Calculated properties

S$_{2}$Ti (space group #136), P = 6 GPa; vdW-DF3-opt2; theoretical bandgap: 0.00 eV [observed: S2Ti (P-3m1): band gap = 0.3 eV (give or take 0.1, an indirect gap, at an unstated temperature, by angle-resolved photoemission, on a nearly stoichiometric sample)]
BaCN$_{2}$ (space group #12); HSE; theoretical bandgap: 4.09 eV
BMgPtRh$_{2}$ (space group #123); r²SCAN; ab-plane electron-phonon resistivity at 300 K: 25.90 uOhm cm; ρ$_{ph}$(300 K) along c: 35.28 uOhm cm; EPC constant λ: 0.459; 300 K electron mean free path: 5.230 nm
In2GaAlO6 (space group P-6m2); PET-OMAD-S (machine-learned potential); frequency of the lowest Γ-point optical mode (negative values denote imaginary frequencies): 86.82 cm⁻¹; isotropic average of the lattice thermal conductivity tensor at 300 K: 20.30 W/mK; phonon thermal conductivity perpendicular to the c-axis at 300 K: 22.16 W/mK; phonon thermal conductivity along the c-axis at 300 K: 16.57 W/mK; direction-averaged lattice contribution to the thermal conductivity at 300 K with every element isotopically pure: 20.37 W/mK
O$_{8}$PbSiSn$_{2}$ (space group #65); GGA-PBEsol; theoretical bandgap: 0.22 eV
CsF$_{6}$LiZn (space group #149), keeping the CsLiHgF$_{6}$ lattice; PET-MAD-S 1.6 (machine-learned potential); frequency of the lowest Γ-point optical mode (negative values denote imaginary frequencies): 48.91 cm⁻¹
chalcopyrite ZnGeP2 (space group I-42d); SevenNet-0 (machine-learned potential); volume: 20.5 Å³/atom [observed: volume = 20.05 Å³/atom (diffraction)]
CdHfN$_{2}$ (space group #166), under biaxial strain of -1.6% in the (0001) plane; HSE; volume: 12.3 Å³/atom
AgSnGaF6 (space group P3); rVV10; frequency of the lowest Γ-point optical mode (negative values denote imaginary frequencies): 61.95 cm⁻¹
Ga$_{2}$SeTe (space group #6); rVV10; G$_{VRH}$: 15.23 GPa; E$_{VRH}$: 38.67 GPa; maximum zone-centre phonon frequency ω$_{max}$ of the modelled cell: 273.2 cm⁻¹; mixing enthalpy with respect to R3m GaSe and R3m GaTe: 12.41 meV per atom; Poisson's ratio (Voigt–Reuss–Hill average): 0.269
BeOTe$_{2}$Zn$_{2}$ (space group #186); LDA; heat of formation: -0.69 eV/atom
NiAs-type ScTe, under uniaxial strain of -2% in the [1-100] direction; PET-MAD-S 1.6 (machine-learned potential); volume: 25.5 Å³/atom